Calculated properties

Crystal & Symmetry & System & experiment & Method & Remark & Result \\
\hline
RuO2 & - & thin (100)-oriented layer, thickness ≈ 11 Å & - & GGA-PBEsol & - & lattice parameter a 3.094 Å; lattice parameter b 4.466 Å; average nearest-neighbor distance ⟨d_NN⟩ 1.917 Å; vertical distance between the top and bottom atoms 10.88 Å \\
rock-salt ZnO & Fm-3m & - & ZnO (P63mc): band gap = 3.2 eV (300 K) & HSE06+D4 & - & computed energy band gap 2.5 eV \\
4H-Cu & P63/mmc & (0001) surface, 18.7 Å film & Cu (Fm-3m): work function = 4.7 eV (photoelectric) & PBEsol+D3(BJ) & doubtful: the k-mesh, or the interpolation on it, may be too coarse & WF 5.0 eV \\
NbTa4N5 & Amm2 & - & - & GGA-PBEsol & - & lattice parameter a 2.870 Å; lattice parameter b 2.928 Å; cell parameter along the c axis 25.36 Å \\
MoHfS4 & Pm & two-dimensional crystal, 1-layer slab & - & PBE+D3(BJ) & - & cleaving energy 0.5 J m-2 \\
(11-20) AlGa4P5 surface & R3m & 5.8 Å thick & - & GGA-PBEsol & - & electron affinity 5.1 eV \\
(100) BiNaSSe surface & Pmn21 & 8.4 Å thick & - & PBE0@PBE & - & IP 5.4 eV \\
TiS2 & P-3m1 & - & - & optB88-vdW & doubtful & electronic DOS in a window of about ±0.2 eV centered on the Fermi energy 0.126 states/eV per atom \\
Al2In2AsPSb2 & Pm & - & - & GGA-PBE & - & shear modulus (VRH average) 26.57 GPa; isotropic Young's modulus in the Voigt–Reuss–Hill (VRH) scheme 67.75 GPa; highest Gamma-point phonon wavenumber of the calculated cell 333.0 cm^-1; enthalpy of mixing ΔH_mix from the Pm end members InAlAsSb and InAlPSb 7.610 meV/atom; VRH Poisson's ratio 0.275; empirically predicted hardness H_V 4.013 GPa \\
(110) CsCl-type CsI surface & - & 12.7 Å thick & bulk CsI (Pm-3m): band gap = 6.2 eV & HSE06 hybrid DFT & - & computed minimum direct band gap 4.418 eV \\
ZnSiO3 & C2/m & (001) surface, 11.0 Å film & - & DFT-LDA & doubtful: it includes the strain energy of another functional's geometry & E_surf 1.1 J m-2 \\
W3TaC4 & Pmm2 & - & - & GGA-PBEsol & - & electronic DOS in a window of about ±0.4 eV centered on the Fermi energy 0.339 states/eV per atom \\
Li4Zn4As3P & P-43m & - & - & DFT-LDA & - & bulk modulus K 75 GPa \\
Nb6O3Si2C & C2 & - & - & GGA-PBEsol & doubtful: the cell and its end members may not have kept one structure & enthalpy of mixing ΔH_mix from the Imm2 end members Nb2OC and Nb2OSi 104.2 meV/atom \\
rock-salt PbTe & - & - & a = 6.45 Å (single crystal, single-crystal X-ray diffraction), density = 8.16 g/cm³ (given as specific gravity) & GGA-PBEsol & - & lattice parameter a 6.435 Å; density 8.347 g/cm^3; average nearest-neighbor distance ⟨d_NN⟩ 3.217 Å; minimum nearest-neighbour distance 3.217 Å \\
HfGeSi2O8 & C222 & - & - & GGA-PBE & doubtful & hole eff. mass (directional harmonic avg.) 2.910 mₑ \\
cotunnite-type BaH2 & - & Sr_Ba center, site fraction 1/8 & - & r2SCAN meta-GGA & - & lattice parameter a 6.735 Å; lattice parameter b 4.117 Å; cell parameter along the c axis 7.777 Å; average nearest-neighbor distance at the 9-coordinate dopant site 2.687 Å; volume change per atom -2.490 % \\
Mo2WNbO8 & P1 & - & - & PBE+D3(BJ) & - & electronic DOS in a window of about ±0.4 eV centered on the Fermi energy 0.129 states/eV per atom; enthalpy of mixing ΔH_mix from the Cm end members WMoO4 and NbMoO4 -15.33 meV/atom \\
Bi2SrO6 & P-31m & - & a = 5.541, c = 5.34 Å (diffraction) & GGA-PBEsol & - & lattice parameter a 5.581 Å; cell parameter along the c axis 5.344 Å \\
CuSe2 & Pnnm & (010) surface, 12.5 Å film & - & MACE-MPA-0 (machine-learned potential) & - & E_surf 0.1 J m-2 \\
(100) Al4GaAs5 surface & I-4 & 13.5 Å thick & - & GGA-PBE & - & IP 4.8 eV \\
Al2W3HfC2 & P3m1 & neutral W_Hf center, periodic cell with 32 atoms & - & DFT-LDA & - & electronic DOS in a window of about ±0.4 eV centered on the Fermi energy 0.456 states/eV per atom \\
PtCu4 & Immm & (001) surface, 19.5 Å film & - & r2SCAN meta-GGA & - & WF 4.4 eV \\
PbCdNa2 & F-43m & - & volume = 25.22 Å³/atom (diffraction) & PET-OMat-S (machine-learned potential) & - & volume per atom 27 A^3/atom \\